BaLuTe2 (R-3m) was studied in MACE-MPA-0 (machine-learned potential), where its volume equals 34.6 Å³/atom. Experimentally, MgP4 (P21/c) has a volume of 19.46 Å³/atom (diffraction). Within PBEsol, MgP$_4$ (P2$_1$/c) is found to have a volume of 19.3 Å³/atom. Experimentally, unstrained TiGe2 (Fddd) has a volume of 15.97 Å³/atom (diffraction). Within r²SCAN, TiSi2-type TiGe$_2$ (-1% equibiaxial strain in (001)) is found to have a volume of 15.6 Å³/atom. Within PBEsol, BiLiS$_2$ (R$\bar{3}$m) (+1.5% equibiaxial strain in (0001)) is found to have a volume of 21.2 Å³/atom. Experimentally, unstrained Sr2GeSe4 (Ama2) has a volume of 28.70 Å³/atom (diffraction). Within r²SCAN, gamma-Sr$_2$GeSe$_4$ (-0.75% equibiaxial strain in (001)) is found to have a volume of 29.1 Å³/atom. Al$_3$InPSb$_3$ (R3m) (-2% uniaxial deformation along [11$\bar{2}$0]) was studied in PBEsol, where its volume equals 27.9 Å³/atom. Experiment gives VB (Cmcm) a volume of 9.16 Å³/atom (295 K, diffraction). CrB-type VB was studied in HISS, where its volume equals 8.7 Å³/atom. Within PBEsol, Cd$_3$Pd$_2$Mg (P6/mmm) is found to have a volume of 19.6 Å³/atom. HgCd$_2$Te$_3$ (Imm2) was studied in r²SCAN, where its volume equals 35.3 Å³/atom. Sc$_2$BaS$_2$Se$_2$ (Cccm) was studied in PBEsol, where its volume equals 28.9 Å³/atom. Within HSE06, Li$_4$RbCsAs$_2$ (Pmm2) is found to have a volume of 26.0 Å³/atom. AuRh (I4$_1$/amd) was studied in r²SCAN, where its volume equals 15.7 Å³/atom. Within HSE06, Pt$_4$VMnNb$_2$ (Cmmm) is found to have a volume of 15.4 Å³/atom. Experiment gives LiSrAs (Pnma) a volume of 23.13 Å³/atom (295 K, diffraction). LiSrAs (P63/mmc) was studied in SevenNet-l3i5+D3(BJ) (machine-learned potential), where its volume equals 22.8 Å³/atom. Within PET-OMat-S (machine-learned potential), ZnCd$_2$MgO$_4$ (R3m) is found to have a volume of 14.6 Å³/atom. Experimentally, TaO2 (I41/a) has a volume of 11.31 Å³/atom (diffraction). Within r²SCAN+D3(BJ), TaO$_2$ (P$\bar{3}$m1) is found to have a volume of 12.5 Å³/atom. CdPb$_2$S$_2$Se (P1) was studied in HSE06, where its volume equals 27.2 Å³/atom. Within PET-MAD-S 1.6 (machine-learned potential), SnCdRbCsCl$_6$ (R3) is found to have a volume of 31.1 Å³/atom. Within PET-OMAD-S (machine-learned potential), chalcopyrite ZnGeSb$_2$ (I$\bar{4}$2d) is found to have a volume of 28.1 Å³/atom. Within r²SCAN+D3(BJ), AlGa$_2$In$_2$P$_5$ (Imm2) is found to have a volume of 22.1 Å³/atom. Within r²SCAN, ZrHf$_2$S$_6$ (Cm) (+1% uniaxial deformation along [100]) is found to have a volume of 22.8 Å³/atom. When AlAgTe2 (I-42d) is measured, the volume is 29.31 Å³/atom (diffraction). AlAgTe$_2$ (P$\bar{4}$m2) was studied in LAK, where its volume equals 32.4 Å³/atom. Within PBEsol+SOC, InAuTe$_2$ (I$\bar{4}$2d) is found to have a volume of 32.5 Å³/atom. C$_2$H$_3$AgClN (P2$_1$/m) (under 1.5 GPa pressure) was studied in PBEsol+D3, where its volume equals 11.3 Å³/atom. Within HSE06+D3(BJ), Sn$_4$Se$_3$S$_3$ (P2/m) is found to have a volume of 23.2 Å³/atom. Within PET-MAD-S 1.6 (machine-learned potential), W$_2$MoB$_6$ (R$\bar{3}$m) is found to have a volume of 8.7 Å³/atom. Pt$_8$Re (I4/mmm) was studied in PBEsol, where its volume equals 15.0 Å³/atom. Within AFQMC, zinc-blende BeS (F-43m) is found to have a volume of 14.3 Å³/atom. V$_3$Si$_5$Ge (C2) was studied in r²SCAN-L, where its volume equals 12.9 Å³/atom. Within HSE06, TaPSe (Immm) is found to have a volume of 17.2 Å³/atom. Pt$_2$CdZnMg$_2$O$_8$ (Imm2) (+0.5% uniaxial deformation along [010]) was studied in PBEsol, where its volume equals 11.6 Å³/atom. InAl3Sb4 (I-42m) (+2% biaxial strain in the (100) plane) was studied in r²SCAN, where its volume equals 31.4 Å³/atom.